With HSE06, we obtain for zinc-blende InAs in F-43m, no. 216 a calculated band gap of 0.0 eV. In the lab, it shows a band gap of 0.36 eV.
With MS2, we obtain for TiSi3O8 in C2/m, no. 12 (constrained to the TiGe3O8 lattice) a calculated band gap of 2.0 eV.
Calculations on TiMo5N6 in C2/m, no. 12 with r2SCAN yield a calculated band gap of 0.0 eV.
Calculations on Sc3AlN4 in Pmmm (-0.75% biaxial strain in the (100) plane) with HSE03 yield a calculated band gap of 1.1 eV.
Calculations on HfSnSe4 in P3m1, no. 156 (at 1.5 GPa) with PBE yield a calculated band gap of 0.3 eV.
Calculations on K2SeBr6 in Fm-3m, no. 225 with WC yield a calculated band gap of 1.3 eV.
Calculations on WTa5Cr2N8 in C2/m (spins ferromagnetic) with r2SCAN yield a calculated band gap of 0.0 eV.
With r2SCAN, we obtain for Y3Au3Sb4 in I-43d, no. 220 (biaxially strained by +2.4% in the (001) plane) a calculated band gap of 0.7 eV.
With HSE06@PBE, we obtain for ZrSi2O6 in C222, no. 21 a calculated band gap of 6.7 eV.
Calculations on Li2NiH4 in I4/mmm with LDA yield a calculated band gap of 0.4 eV.
With LDA, we obtain for SrAgSH in P4/nmm, no. 129 (constrained to the SrAgSF lattice) a calculated band gap of 1.1 eV.
Calculations on Bi2RuFeO6 in C2/m (at 4.5 GPa) with r2SCAN yield a calculated band gap of 0.0 eV.